With MACE-MPA-0 (machine-learned potential), we obtain for CdHfO₃ (R3, No. 146) (R3 atomic arrangement with 88% mixed pairs) a volume of 13.3 Å³/atom.
With r²SCAN+D3(BJ), we obtain for C₃₄H₄₂N₆NiS₄ (P1̄, No. 2) (remark: without LO-TO splitting) a highest zone-center phonon frequency of 3229 cm-1.
With DFT-PBEsol, we obtain for BeMg₃Se₂Te₂ (Pmm2, No. 25) (remark: doubtful) a hole mass (harmonic mean over directions) of 0.425 m_e.
Calculations on Hf2Co4MgZn (Amm2) with DFT-HSE06 yield a theoretical band gap of 0.00 eV.
Calculations on C₅H₆N₂O₄ (P1̄, No. 2) (P = 1.5 GPa) with r²SCAN+D3(BJ) yield a volume of 8.5 Å³/atom. When C5H6N2O4 (P-1) at ambient pressure is measured, the volume is 9.88 Å³/atom (293 K, diffraction).
Calculations on B8 AlAs (ε_[0001] = -1%, uniaxial) with TPSS yield a volume of 18.3 Å³/atom. As measured, unstrained AlAs (F-43m) has a volume of 22.67 Å³/atom (diffraction).
Calculations on C14H14N4S4 (P-1) with rVV10 yield a formation energy of -0.02 eV/atom.
Calculations on Au₃BrSe₃Te (R3m, No. 160) with DFT-r2SCAN yield a hole mass (harmonic mean over directions) of 1.028 m_e.
Calculations on RbFeCl3 (Pm-3m) (+0.75% uniaxial strain along [001]) with SCAN+rVV10 yield a net magnetic moment of 0.00 μB/atom.
Calculations on Ni4Ag5Cu (P4/mmm) with EAM (force field) yield a bulk modulus of 124 GPa.
Calculations on Hf₃O₂Te₂Zr (P3m1, No. 156) (fixed Hf₃ZrC₂Te₂ cell) with DFT-r2SCAN yield a theoretical band gap of 0.00 eV.
Calculations on ScInAl2N4 (Cmmm) (at 6 GPa) with DFT-r2SCAN yield a theoretical smallest direct gap of 3.300 eV.
With DFT (LDA), we obtain for beta-MnO2 (P42/mnm) (remark: doubtful: it includes the strain energy of another functional's geometry) a formation energy of -1.97 eV/atom. When it is measured, the formation enthalpy is -520.03 kJ/mol (pyrolusite, β).
With DFT-r2SCAN, we obtain for CoGe₂Ir₃ (P6̄m2, No. 187) a density of states within about 0.2 eV of the Fermi level of 0.584 states/eV per atom.
With DFT-r2SCAN, we obtain for Cu₂In₂SbSn (R3m, No. 160) (fixed Au₂In₂SnSb cell) a mean distance to the nearest neighbour of 2.860 Å and a mean distance from the Cu site to its 8 nearest neighbours of 2.895 Å.
Calculations on IrC6N6H3 (P-31m) with DFT-PBEsol yield a hole mass (harmonic mean over directions) of 2.464 m_e, a shear modulus (Hill average) of 24.19 GPa, a Young's modulus (Hill average) of 62.95 GPa, an elastic constant C11 of 77.81 GPa and an elastic constant C12 of 28.76 GPa.